Computed values

Nb5CN4 in I4/m, (110) facet, 4.9 Å film
functional: PBEsol
vacuum work function: 3.51 eV

TiWNi2 in P4/mmm, (110) surface, 5.6 Å film
functional: PBE
vacuum work function: 3.56 eV

WMo2Si6 in C222, (001) facet, 13.2 Å film
functional: PBE
vacuum work function: 4.41 eV

ZrSnS2Se2 in P2/m, isolated sheet, 2 layers
functional: LDA
vacuum work function: 6.32 eV

1T-TaS2, isolated sheet, 1 layer
functional: LDA
vacuum work function: 5.28 eV
measured: TaS2 (P-3m1): work function 5.2 eV

ordered W0.5Mo0.5S1.5Te0.5, Ta substituting for W in a sheet, 25% Ta
functional: PBEsol
remark: doubtful
vacuum work function: 5.82 eV

TiTaGeSi3 in C2, (100) facet, 8.4 Å film
functional: AM05
vacuum work function: 4.17 eV

Mn2FeGe in Ama2, (100) facet, 8.3 Å film
functional: rVV10
vacuum work function: 4.80 eV

ordered Hf0.5Ti0.5Si in Pmn2_1, (100) facet, 3.7 Å film
functional: r2SCAN
vacuum work function: 4.18 eV

In2Al5 in C2/m, (100) facet, 4.5 Å film
functional: LDA
vacuum work function: 4.36 eV

C49 TiSi2 in Cmcm, (001) surface, 7.2 Å film
functional: PBE
vacuum work function: 4.44 eV
measured: TiSi2 (Fddd): work function 3.95 eV

PtSeTe in P3m1, (11-20) facet, 9.8 Å film
functional: r2SCAN
vacuum work function: 4.78 eV

ZrSi2 in Cmcm, (001) surface, 7.3 Å film
functional: PBEsol
vacuum work function: 4.33 eV
measured: ZrSi2 (Cmcm): work function 3.95 eV

BiVN2F2 in Cmmm, (010) facet, 11.3 Å film
functional: LDA
vacuum work function: 5.01 eV

tetragonal WSi2 in I4/mmm, (001) surface, 15.6 Å film
functional: r2SCAN
vacuum work function: 4.59 eV
measured: WSi2 (I4/mmm): work function 4.7 eV (300 K)

MoTe2, isolated sheet
functional: revPBE
vacuum work function: 4.31 eV

NiSiAs in F-43m, (110) facet, 3.9 Å film
functional: r2SCAN
vacuum work function: 4.88 eV

MoAl12 in Im-3, (001) facet, 3.8 Å film
functional: PBE
vacuum work function: 4.17 eV

Mn2Fe2Co in C2/m, (100) surface, 11.5 Å film
functional: WC
vacuum work function: 3.73 eV

Li2CaSi in P4/mmm, (110) surface, 5.0 Å film
functional: PBE
vacuum work function: 3.10 eV

SnSi2CGe2 in I-4m2, (100) facet, 7.3 Å film
functional: PBEsol
vacuum work function: 4.84 eV

Ag in R-3m, (11-20) facet, 7.2 Å film
functional: r2SCAN+rVV10
remark: doubtful: the k-mesh, or the interpolation on it, may be too coarse
vacuum work function: 4.16 eV
measured: Ag (Fm-3m): work function 4.26 eV (pure bulk)

GeGa2Te4 in R3m, sheet, 2 layers
functional: vdW-DF-C09
remark: doubtful
vacuum work function: 4.86 eV

PtNi3Al4 in P4/mmm, (110) facet, 10.2 Å film
functional: PBEsol
vacuum work function: 4.87 eV

Al2Cu in Immm, (001) facet, 12.4 Å film
functional: r2SCAN+D3(BJ)
vacuum work function: 4.08 eV

fcc Cu, (111) facet, 8.3 Å film
functional: RPBE
vacuum work function: 4.45 eV
measured: work function 4.94 eV (fcc, (111) face, photoemission spectral width with He I)

TiVSi4 in F222, (110) facet, 6.1 Å film
functional: PBEsol
vacuum work function: 4.31 eV

SbAsP2 in P1, sheet, 3 layers
functional: r2SCAN+D3(BJ)
remark: doubtful
vacuum work function: 3.65 eV

HfSeTe in P3m1, isolated sheet, 2 layers
functional: PBE
remark: doubtful
vacuum work function: 4.91 eV

NbWSe4 in Cm, sheet, 1 layer
functional: rev-vdW-DF2
vacuum work function: 5.47 eV

LaI in P63/mmc, (11-20) surface, 9.9 Å film
functional: PBE
vacuum work function: 2.37 eV

PdCo2Si6 in P-3m1, (10-10) facet, 13.1 Å film
functional: PBEsol
vacuum work function: 4.92 eV